Calculated properties

TaZrC2 (R-3m, No. 166), on the lattice of TaNbC2
functional: PBEsol
elastic stiffness constant C13: 254.0 GPa
elastic stiffness constant C33: 630.0 GPa
elastic stiffness constant C44: 294.0 GPa
VRH Poisson's ratio: 0.238
polycrystalline longitudinal sound velocity: 7.889 km/s
aggregate shear-wave velocity V_S: 4.628 km/s

MoSeTe (P63mc)
functional: rVV10
elastic stiffness constant C13: 14.92 GPa
elastic stiffness constant C33: 55.30 GPa
elastic stiffness constant C44: 15.52 GPa
VRH Poisson's ratio: 0.236

δ-WN
functional: PBEsol
elastic stiffness constant C13: 282.7 GPa
elastic stiffness constant C33: 752.0 GPa
elastic stiffness constant C44: 128.1 GPa
VRH Poisson's ratio: 0.304
polycrystalline longitudinal sound velocity: 6.305 km/s
aggregate shear-wave velocity V_S: 3.344 km/s

GeSi9 (I-4)
functional: GFN1-xTB (tight binding)
elastic stiffness constant C13: 59.99 GPa
elastic stiffness constant C33: 126.7 GPa
elastic stiffness constant C44: 56.01 GPa
VRH Poisson's ratio: 0.267
Vickers hardness (empirical model): 6.864 GPa
polycrystalline longitudinal sound velocity: 7.666 km/s

BaNa2S2 (P-3m1)
functional: PBEsol
elastic stiffness constant C13: 25.35 GPa
elastic stiffness constant C33: 57.86 GPa
elastic stiffness constant C44: 24.81 GPa
VRH Poisson's ratio: 0.257
polycrystalline longitudinal sound velocity: 4.601 km/s
aggregate shear-wave velocity V_S: 2.631 km/s

RuAl2 (P4/mmm, No. 123)
functional: PBEsol
elastic stiffness constant C13: 89.61 GPa
elastic stiffness constant C33: 339.7 GPa
elastic stiffness constant C44: 74.61 GPa

TiSiC2 (P3m1, No. 156)
functional: PBE
elastic stiffness constant C13: 102.0 GPa
elastic stiffness constant C33: 351.6 GPa
elastic stiffness constant C44: 48.03 GPa
VRH Poisson's ratio: 0.303
polycrystalline longitudinal sound velocity: 9.104 km/s
aggregate shear-wave velocity V_S: 4.835 km/s

Be3MgS2Te2 (R3m)
functional: PBE
elastic stiffness constant C13: 30.83 GPa
elastic stiffness constant C33: 129.9 GPa
elastic stiffness constant C44: 28.98 GPa

HfPtS4 (P3m1, No. 156)
functional: rev-vdW-DF2
elastic stiffness constant C13: 14.23 GPa
elastic stiffness constant C33: 34.42 GPa
elastic stiffness constant C44: 9.34 GPa
VRH Poisson's ratio: 0.250

CdZn3S3Se (P3m1, No. 156)
functional: PBEsol
elastic stiffness constant C13: 45.11 GPa
elastic stiffness constant C33: 134.1 GPa
elastic stiffness constant C44: 21.62 GPa

WSe2 (P6_3/mmc, No. 194), on the lattice of WS2
functional: rVV10
elastic stiffness constant C13: 54.62 GPa
elastic stiffness constant C33: 173.2 GPa
elastic stiffness constant C44: 44.70 GPa
VRH Poisson's ratio: 0.251
measured: WSe2 (2H, P63/mmc): C33 = 52.1 GPa (few layers, 300 K, Raman spectroscopy with linear chain analysis), C44 = 18.6 GPa (few layers, 300 K, Raman spectroscopy with linear chain analysis)

FeSi2 (P4/mmm, No. 123)
functional: PBE
elastic stiffness constant C13: 98.25 GPa
elastic stiffness constant C33: 454.6 GPa
elastic stiffness constant C44: 115.2 GPa
VRH Poisson's ratio: 0.224
polycrystalline longitudinal sound velocity: 8.384 km/s
aggregate shear-wave velocity V_S: 5.001 km/s

L10 PdPt (P4/mmm, No. 123)
functional: PBEsol
elastic stiffness constant C13: 215.9 GPa
elastic stiffness constant C33: 307.1 GPa
elastic stiffness constant C44: 88.94 GPa
VRH Poisson's ratio: 0.370
polycrystalline longitudinal sound velocity: 4.496 km/s
aggregate shear-wave velocity V_S: 2.041 km/s

GeS (R3m)
functional: PBE
elastic stiffness constant C13: 23.35 GPa
elastic stiffness constant C33: 35.21 GPa
elastic stiffness constant C44: 36.44 GPa
VRH Poisson's ratio: 0.207
polycrystalline longitudinal sound velocity: 4.252 km/s
aggregate shear-wave velocity V_S: 2.584 km/s

AlB2-type WB2 (P6/mmm)
functional: r²SCAN
elastic stiffness constant C13: 272.3 GPa
elastic stiffness constant C33: 390.2 GPa
elastic stiffness constant C44: 144.4 GPa
VRH Poisson's ratio: 0.297
polycrystalline longitudinal sound velocity: 6.493 km/s
aggregate shear-wave velocity V_S: 3.492 km/s

PbZnTe2 (R-3m, No. 166)
functional: PBE
elastic stiffness constant C13: 33.92 GPa
elastic stiffness constant C33: 73.41 GPa
elastic stiffness constant C44: 20.72 GPa
VRH Poisson's ratio: 0.335
polycrystalline longitudinal sound velocity: 3.037 km/s
aggregate shear-wave velocity V_S: 1.513 km/s

ScInN2 (R-3m)
functional: PBE
elastic stiffness constant C13: 88.18 GPa
elastic stiffness constant C33: 339.4 GPa
elastic stiffness constant C44: 76.32 GPa

Ga2AlAsSb2 (P3m1)
functional: r²SCAN
elastic stiffness constant C13: 27.83 GPa
elastic stiffness constant C33: 123.9 GPa
elastic stiffness constant C44: 33.04 GPa

hcp Al
functional: PBEsol
elastic stiffness constant C13: 51.16 GPa
elastic stiffness constant C33: 123.5 GPa
elastic stiffness constant C44: 14.07 GPa
VRH Poisson's ratio: 0.361
polycrystalline longitudinal sound velocity: 6.403 km/s
aggregate shear-wave velocity V_S: 2.985 km/s
measured: Al (Fm-3m): longitudinal speed of sound = 6.26 km/s (polycrystal, 293 K), transverse speed of sound = 3080 m/s (mean value); Al (fcc, Fm-3m): Poisson's ratio = 0.33

Lu2GaAlO6 (R3, No. 146)
functional: PBEsol
elastic stiffness constant C13: 86.08 GPa
elastic stiffness constant C33: 186.7 GPa
elastic stiffness constant C44: 82.93 GPa

ScGa2AlO6 (R3)
functional: PBE
elastic stiffness constant C13: 111.4 GPa
elastic stiffness constant C33: 310.3 GPa
elastic stiffness constant C44: 80.68 GPa
VRH Poisson's ratio: 0.300
polycrystalline longitudinal sound velocity: 7.923 km/s
aggregate shear-wave velocity V_S: 4.232 km/s

ZrZn2Al (P4/mmm)
functional: PBE
elastic stiffness constant C13: 60.66 GPa
elastic stiffness constant C33: 165.3 GPa
elastic stiffness constant C44: 75.15 GPa
VRH Poisson's ratio: 0.222
polycrystalline longitudinal sound velocity: 5.552 km/s
aggregate shear-wave velocity V_S: 3.319 km/s

ordered BeTe0.5S0.5 (P-4m2, No. 115)
functional: AM05
elastic stiffness constant C13: 52.30 GPa
elastic stiffness constant C33: 124.1 GPa
elastic stiffness constant C44: 62.83 GPa

ordered Ga0.5Al0.5P (P-4m2, No. 115)
functional: optB88-vdW
elastic stiffness constant C13: 56.88 GPa
elastic stiffness constant C33: 125.3 GPa
elastic stiffness constant C44: 63.50 GPa
VRH Poisson's ratio: 0.242
Vickers hardness (empirical model): 7.530 GPa
polycrystalline longitudinal sound velocity: 6.819 km/s

ordered Ta0.5Nb0.5C (P4/mmm, No. 123)
functional: optB86b-vdW
elastic stiffness constant C13: 132.1 GPa
elastic stiffness constant C33: 700.5 GPa
elastic stiffness constant C44: 169.6 GPa

Ba2HgFeS4 (P4/mmm, No. 123)
functional: PBEsol
elastic stiffness constant C13: 17.29 GPa
elastic stiffness constant C33: 52.24 GPa
elastic stiffness constant C44: 3.10 GPa
maximum spin magnetic moment on a single atom: 2.723 μB

SrFI (P6_3/mmc, No. 194)
functional: revPBE
elastic stiffness constant C13: 13.17 GPa
elastic stiffness constant C33: 48.84 GPa
elastic stiffness constant C44: 14.78 GPa
VRH Poisson's ratio: 0.267
polycrystalline longitudinal sound velocity: 3.526 km/s
aggregate shear-wave velocity V_S: 1.987 km/s

CsCr2P2 (I4/mmm, No. 139)
functional: PBEsol
elastic stiffness constant C13: 24.57 GPa
elastic stiffness constant C33: 55.72 GPa
elastic stiffness constant C44: 19.75 GPa
maximum spin magnetic moment on a single atom: 1.904 μB
VRH Poisson's ratio: 0.241
polycrystalline longitudinal sound velocity: 4.061 km/s

RhNiAl2 (P4/mmm)
functional: PBEsol
elastic stiffness constant C13: 161.2 GPa
elastic stiffness constant C33: 246.9 GPa
elastic stiffness constant C44: 123.1 GPa
VRH Poisson's ratio: 0.304
polycrystalline longitudinal sound velocity: 6.526 km/s
aggregate shear-wave velocity V_S: 3.462 km/s

Ga4Al2P3As3 (P3m1, No. 156)
functional: PBE
elastic stiffness constant C13: 29.66 GPa
elastic stiffness constant C33: 156.1 GPa
elastic stiffness constant C44: 35.83 GPa
VRH Poisson's ratio: 0.242
Vickers hardness (empirical model): 6.631 GPa
polycrystalline longitudinal sound velocity: 5.645 km/s

YSi2TaO8 (I-4m2)
functional: PBEsol
elastic stiffness constant C13: 137.7 GPa
elastic stiffness constant C33: 486.2 GPa
elastic stiffness constant C44: 93.97 GPa
VRH Poisson's ratio: 0.302
polycrystalline longitudinal sound velocity: 7.785 km/s
aggregate shear-wave velocity V_S: 4.149 km/s

Sc2GaN3 (P-3m1), on the lattice of Sc2AlN3
functional: PBE
elastic stiffness constant C13: 115.4 GPa
elastic stiffness constant C33: 456.1 GPa
elastic stiffness constant C44: 102.5 GPa
VRH Poisson's ratio: 0.272
polycrystalline longitudinal sound velocity: 8.721 km/s
aggregate shear-wave velocity V_S: 4.884 km/s